Relaxed structures from a DFT study of La on Zn's site in ZnS (F-43m)

They can include metastable forms and reference structures, such as a clean host or a free molecule. Learned potentials proposed many of the starting structures, and made any amorphous part.

A periodic cell (LaS27Zn26, net moment 1 μB), relaxed in HSE06 with forces of up to 0.30 eV/Å left:
54
Lattice="-8.0852 0 8.0852 0 8.0852 8.0852 -8.0852 8.0852 0" pbc="T T T"
Zn -2.708 5.369 2.699
Zn -5.302 8.06 2.786
Zn -8.132 10.853 2.843
S -4.043 3.996 4.035
S -6.728 6.706 4.022
S -9.448 9.373 4.038
Zn -2.751 8.047 5.336
Zn -5.385 5.361 5.371
Zn -8.08 8.055 5.383
Zn -10.784 10.721 5.375
Zn -5.399 10.786 5.399
Zn -8.119 13.454 5.413
S -6.732 4.01 6.734
S -9.429 6.708 6.734
S -4.039 6.703 6.719
S -12.115 9.375 6.712
S -6.735 9.4 6.728
S -9.443 12.069 6.721
Zn -13.353 10.817 8.026
Zn -10.774 13.429 8.046
La -8.071 0.521 8.148
Zn -8.079 5.373 8.076
Zn -10.774 8.062 8.081
Zn -5.394 8.054 8.071
Zn -8.087 10.752 8.079
Zn -2.825 10.854 8.128
Zn -5.408 13.445 8.107
S -9.425 4.013 9.435
S -12.138 6.72 9.441
S -6.737 6.707 9.427
S -9.435 9.403 9.432
S -4.042 9.375 9.436
S -6.73 12.076 9.441
S -12.085 12.154 9.426
S -9.484 14.684 9.464
S -14.451 9.826 9.814
Zn -8.088 8.061 10.771
Zn -5.384 10.724 10.775
Zn -10.772 10.784 10.765
Zn -8.074 13.426 10.769
Zn -13.464 13.465 10.778
Zn -10.771 16.098 10.758
S -9.444 6.713 12.128
S -6.725 9.382 12.116
S -12.106 9.459 12.146
S -9.437 12.147 12.095
S -12.137 14.817 12.131
S -14.819 12.18 12.184
Zn -8.04 10.825 13.364
Zn -10.785 13.475 13.459
Zn -13.513 16.118 13.503
S -9.75 9.768 14.521
S -12.169 12.172 14.816
S -14.81 14.723 14.808

A periodic cell (LaS27Zn26, charge +1), relaxed in DD-RSH-CAM with forces of up to 0.14 eV/Å left:
54
Lattice="-8.0852 0 8.0852 0 8.0852 8.0852 -8.0852 8.0852 0" pbc="T T T"
Zn -2.715 2.738 0.038
Zn -5.399 2.737 2.687
Zn -0.044 2.759 2.728
Zn -2.782 0.066 2.771
Zn -8.084 5.308 2.805
S -4.046 4.066 4.039
S -6.752 6.758 4.029
S -9.438 9.45 4.047
Zn -5.314 0.066 5.306
Zn -8.046 2.738 5.37
Zn -2.695 2.732 5.388
Zn -10.773 5.406 5.399
Zn -5.391 5.421 5.377
Zn -8.094 8.104 5.398
Zn -2.73 8.082 5.355
Zn -5.398 10.774 5.398
S -6.735 4.075 6.731
S -9.434 6.75 6.736
S -4.046 6.754 6.741
S -6.746 9.44 6.742
S -12.121 9.451 6.732
S -9.426 12.163 6.744
Zn -5.356 2.76 8.04
Zn -13.365 5.307 8.09
Zn -2.806 5.315 8.062
Zn -8.085 5.42 8.084
Zn -10.772 8.104 8.077
Zn -5.403 8.102 8.089
Zn -8.089 10.79 8.082
La -8.037 15.923 8.135
S -9.438 4.074 9.434
S -6.736 6.747 9.434
S -12.139 6.757 9.42
S -9.428 9.44 9.426
S -4.058 9.453 9.434
S -6.754 12.171 9.418
S -12.153 12.098 9.458
S -14.684 9.6 9.569
S -9.705 14.583 9.692
Zn -10.791 5.42 10.78
Zn -5.398 5.405 10.772
Zn -13.416 8.093 10.838
Zn -8.08 8.102 10.767
Zn -10.772 10.775 10.773
S -9.427 6.753 12.125
S -12.114 9.451 12.141
S -6.736 9.453 12.114
S -14.797 12.098 12.102
S -12.127 14.806 12.129
S -9.458 12.087 12.168
Zn -8.106 5.315 13.366
S -14.562 14.583 14.554
S -9.523 9.545 14.734
S -12.088 12.086 14.797

A periodic cell (LaS27Zn26, net moment 1 μB), relaxed in DD-RSH-CAM with forces of up to 0.34 eV/Å left:
54
Lattice="-8.0852 0 8.0852 0 8.0852 8.0852 -8.0852 8.0852 0" pbc="T T T"
Zn -0.097 2.763 2.748
Zn -2.775 5.411 2.699
Zn -5.363 8.069 2.838
S -4.104 4.046 4.055
S -6.797 6.747 4.08
S -9.487 9.443 4.056
Zn -0.075 5.314 5.306
Zn -2.759 2.702 5.405
Zn -5.457 5.396 5.4
Zn -8.136 8.106 5.418
Zn -2.706 8.085 5.446
Zn -5.401 10.775 5.378
S -6.793 4.056 6.747
S -4.101 6.737 6.731
S -6.765 9.443 6.736
S -9.475 12.129 6.739
S -9.478 6.742 6.75
S -12.213 9.414 6.752
Zn -5.32 2.867 8.063
Zn -8.128 5.406 8.101
Zn -2.705 5.458 8.067
La -15.489 8.004 8.062
Zn -10.827 8.086 8.092
Zn -5.432 8.091 8.092
Zn -2.714 10.73 8.119
Zn -8.126 10.773 8.085
Zn -5.318 13.299 8.091
S -9.497 4.061 9.444
S -12.224 6.748 9.41
S -6.764 6.727 9.446
S -9.474 9.42 9.429
S -6.789 12.119 9.43
S -12.053 12.198 9.442
S -9.487 14.862 9.418
S -4.12 9.452 9.453
S -14.484 9.814 9.778
Zn -2.713 8.129 10.728
Zn -8.118 13.546 10.732
Zn -5.397 5.387 10.781
Zn -8.122 8.08 10.775
Zn -10.778 10.798 10.798
Zn -5.47 10.793 10.8
S -12.052 14.811 12.046
S -9.482 6.732 12.127
S -6.792 9.426 12.132
S -14.838 12.107 12.113
S -9.402 12.128 12.12
S -12.068 9.435 12.183
Zn -5.315 8.103 13.306
Zn -8.151 10.751 13.522
Zn -10.771 13.46 13.452
S -14.434 14.42 14.41
S -12.052 12.039 14.799
S -9.467 9.409 14.876

A periodic cell (LaS27Zn26, charge -1), relaxed in DD-RSH-CAM with forces of up to 0.27 eV/Å left:
54
Lattice="-8.0852 0 8.0852 0 8.0852 8.0852 -8.0852 8.0852 0" pbc="T T T"
La -7.763 7.842 0.522
Zn -2.094 0.603 2.176
Zn -0.304 2.377 2.464
Zn -2.759 5.394 2.666
S -6.795 6.778 4.003
S -4.106 4.078 4.06
S -9.57 9.469 4.323
Zn -0.045 5.23 5.219
Zn -5.479 10.787 5.33
Zn -5.443 5.445 5.387
Zn -8.153 8.098 5.439
Zn -2.823 2.75 5.51
Zn -2.603 8.057 5.468
S -6.76 4.057 6.731
S -9.482 6.685 6.724
S -4.055 6.74 6.748
S -12.24 9.371 6.731
S -6.747 9.412 6.754
S -9.467 12.169 6.758
Zn -5.33 2.777 8.029
Zn -10.823 8.063 8.042
Zn -8.115 5.412 8.095
Zn -2.758 5.367 8.098
Zn -5.408 8.078 8.122
Zn -2.63 10.706 8.088
Zn -8.125 10.768 8.059
S -9.5 4.115 9.397
S -12.217 6.694 9.37
S -6.735 6.698 9.443
S -9.468 9.397 9.403
S -4.126 9.479 9.415
S -6.765 12.154 9.39
S -12.127 12.115 9.451
S -14.379 9.702 9.744
S -9.701 14.495 9.77
Zn -8.104 8.053 10.749
Zn -10.79 10.759 10.776
Zn -5.423 10.807 10.77
Zn -13.278 8.058 10.93
Zn -8.11 13.299 10.914
Zn -13.504 13.422 10.877
S -14.955 11.954 11.978
S -12.064 14.835 11.973
S -9.473 6.709 12.098
S -6.751 9.41 12.081
S -9.452 12.008 12.231
S -12.023 9.42 12.256
Zn -5.313 8.004 13.289
Zn -10.878 13.505 13.394
Zn -8.052 10.7 13.504
S -14.734 14.618 14.52
S -12.09 12.021 14.755
S -9.307 9.344 14.88
Zn -13.441 13.361 16.016

A periodic cell (LaS27Zn26, net moment 1 μB), relaxed in DD-RSH-CAM:
54
Lattice="-8.0852 0 8.0852 0 8.0852 8.0852 -8.0852 8.0852 0" pbc="T T T"
La -8.056 7.946 0.725
S -6.773 6.765 3.914
S -9.426 9.423 3.946
S -4.041 4.061 3.965
Zn -2.687 2.714 5.303
Zn -5.398 5.426 5.288
Zn -8.092 8.096 5.328
S -6.733 4.076 6.659
S -4.053 6.739 6.68
S -9.423 6.752 6.688
S -6.752 9.422 6.689
S -12.116 9.45 6.663
S -9.438 12.138 6.68
Zn -5.345 2.766 7.962
Zn -2.79 5.314 7.999
Zn -8.072 5.416 8.037
Zn -10.767 8.117 8.024
Zn -5.404 8.085 8.042
Zn -8.1 10.779 8.03
S -9.42 4.076 9.388
S -6.728 6.733 9.404
S -12.104 6.768 9.379
S -9.437 9.444 9.396
S -4.061 9.431 9.384
S -12.15 12.098 9.404
S -6.755 12.125 9.375
S -14.472 9.799 9.739
S -9.86 14.386 9.829
Zn -10.768 5.423 10.716
Zn -8.082 8.097 10.734
Zn -5.394 10.797 10.705
Zn -8.098 2.849 10.824
Zn -5.387 5.384 10.762
Zn -13.304 8.11 10.838
Zn -2.855 8.105 10.828
Zn -10.791 10.781 10.759
Zn -8.097 13.27 10.872
S -9.431 6.748 12.084
S -6.729 9.45 12.062
S -12.048 9.45 12.214
S -9.464 12.019 12.226
S -14.805 12.186 12.188
S -12.202 14.808 12.191
Zn -5.44 8.117 13.449
Zn -8.086 5.452 13.457
Zn -10.698 8.092 13.5
Zn -8.061 10.706 13.489
Zn -13.459 10.806 13.49
Zn -10.804 13.465 13.485
S -14.81 14.838 14.775
S -9.35 9.384 14.852
S -12.108 12.111 14.868
Zn -10.71 10.731 16.144
Zn -13.484 13.512 16.126

A periodic cell (LaS27Zn26, net moment 1 μB), relaxed in HSE06:
54
Lattice="-8.0852 0 8.0852 0 8.0852 8.0852 -8.0852 8.0852 0" pbc="T T T"
La -8.051 7.975 0.68
S -6.769 6.759 3.943
S -4.045 4.056 3.972
S -9.431 9.426 3.974
Zn -2.7 2.716 5.321
Zn -5.396 5.414 5.307
Zn -8.093 8.097 5.346
S -6.731 4.065 6.675
S -9.43 6.745 6.693
S -4.054 6.734 6.687
S -12.124 9.446 6.677
S -6.746 9.429 6.693
S -9.441 12.134 6.687
Zn -5.338 2.768 7.981
Zn -2.787 5.316 7.999
Zn -8.075 5.415 8.04
Zn -10.767 8.113 8.031
Zn -5.407 8.086 8.043
Zn -8.1 10.779 8.035
S -9.425 4.075 9.391
S -6.73 6.733 9.405
S -12.101 6.755 9.382
S -9.438 9.444 9.399
S -4.066 9.431 9.385
S -12.142 12.107 9.414
S -6.747 12.117 9.379
S -14.463 9.801 9.755
S -9.839 14.409 9.803
Zn -10.767 5.419 10.725
Zn -8.085 8.096 10.736
Zn -5.398 10.788 10.715
Zn -8.11 2.833 10.817
Zn -5.392 5.39 10.766
Zn -13.314 8.092 10.833
Zn -2.834 8.118 10.816
Zn -10.788 10.782 10.766
Zn -8.086 13.294 10.853
S -9.429 6.746 12.089
S -6.734 9.441 12.072
S -12.059 9.444 12.201
S -9.452 12.042 12.205
S -14.814 12.174 12.175
S -12.182 14.815 12.171
Zn -8.091 5.436 13.45
Zn -5.422 8.113 13.438
Zn -10.717 8.088 13.487
Zn -8.064 10.727 13.475
Zn -13.457 10.809 13.484
Zn -10.806 13.464 13.482
S -14.794 14.819 14.746
S -9.378 9.405 14.812
S -12.109 12.11 14.864
Zn -13.486 13.511 16.132
Zn -10.715 10.733 16.15

A periodic cell (LaS27Zn26, net moment 1 μB), relaxed in DD-RSH-CAM with forces of up to 0.17 eV/Å left:
54
Lattice="-8.0852 0 8.0852 0 8.0852 8.0852 -8.0852 8.0852 0" pbc="T T T"
Zn -2.697 5.352 2.691
Zn -5.31 8.034 2.773
Zn -8.119 10.85 2.848
S -4.043 3.997 4.038
S -6.731 6.703 4.034
S -9.44 9.373 4.04
Zn -2.756 8.024 5.328
Zn -5.392 5.351 5.382
Zn -8.08 8.055 5.394
Zn -10.788 10.713 5.375
Zn -5.392 10.78 5.394
Zn -8.118 13.457 5.427
S -6.739 3.989 6.742
S -9.426 6.703 6.74
S -4.044 6.698 6.727
S -12.122 9.374 6.725
S -6.732 9.404 6.728
S -9.446 12.06 6.719
Zn -13.339 10.831 8.043
Zn -10.755 13.44 8.047
La -8.068 0.592 8.141
Zn -8.082 5.362 8.082
Zn -10.77 8.057 8.085
Zn -5.399 8.055 8.075
Zn -8.086 10.748 8.08
Zn -2.837 10.846 8.117
Zn -5.426 13.455 8.113
S -9.422 3.986 9.427
S -12.128 6.707 9.439
S -6.741 6.703 9.427
S -9.438 9.405 9.435
S -4.047 9.376 9.435
S -6.728 12.066 9.441
S -12.073 12.171 9.436
S -9.443 14.723 9.429
S -14.451 9.806 9.811
Zn -8.061 13.443 10.749
Zn -10.754 16.104 10.743
Zn -8.09 8.057 10.768
Zn -5.385 10.718 10.781
Zn -10.775 10.779 10.776
Zn -13.464 13.472 10.785
S -9.439 6.702 12.124
S -12.115 9.443 12.14
S -6.73 9.379 12.118
S -9.437 12.168 12.081
S -12.132 14.831 12.129
S -14.814 12.187 12.192
Zn -8.048 10.829 13.348
Zn -10.789 13.477 13.461
Zn -13.519 16.112 13.51
S -9.775 9.769 14.489
S -12.182 12.182 14.815
S -14.835 14.747 14.834

A periodic cell (LaS27Zn26, charge +1), relaxed in DD-RSH-CAM with forces of up to 0.33 eV/Å left:
54
Lattice="-8.0852 0 8.0852 0 8.0852 8.0852 -8.0852 8.0852 0" pbc="T T T"
Zn -2.701 2.721 0.043
Zn -0.052 2.781 2.738
Zn -2.795 0.066 2.764
Zn -8.099 5.296 2.806
S -4.054 4.059 4.014
S -6.754 6.757 4.005
S -9.445 9.448 4.033
Zn -5.323 0.072 5.296
Zn -8.052 2.713 5.391
Zn -2.703 2.731 5.372
Zn -10.777 5.4 5.397
Zn -5.391 5.419 5.357
Zn -8.1 8.101 5.381
Zn -2.698 8.086 5.389
Zn -5.397 10.777 5.402
S -6.731 4.074 6.716
S -9.435 6.744 6.724
S -4.05 6.745 6.727
S -6.75 9.43 6.728
S -12.128 9.452 6.72
S -9.436 12.155 6.731
Zn -5.346 2.775 8.032
Zn -13.369 5.307 8.082
Zn -2.803 5.319 8.052
Zn -8.085 5.415 8.073
Zn -10.776 8.104 8.062
Zn -5.408 8.092 8.077
Zn -8.097 10.784 8.066
La -7.973 15.897 8.206
S -9.443 4.083 9.431
S -6.736 6.737 9.425
S -12.151 6.768 9.412
S -9.433 9.433 9.413
S -4.071 9.447 9.422
S -6.769 12.172 9.401
S -12.143 12.101 9.457
S -14.659 9.645 9.598
S -9.717 14.581 9.689
Zn -10.797 5.431 10.772
Zn -5.399 5.401 10.772
Zn -8.084 8.095 10.755
Zn -10.77 10.772 10.772
Zn -5.416 10.817 10.755
Zn -13.395 8.114 10.857
S -9.433 6.758 12.119
S -6.748 9.449 12.103
S -14.801 12.108 12.115
S -12.132 14.806 12.128
S -12.089 9.451 12.167
S -9.455 12.069 12.178
Zn -8.12 5.328 13.372
S -14.571 14.592 14.55
S -9.465 9.494 14.804
S -12.082 12.077 14.808
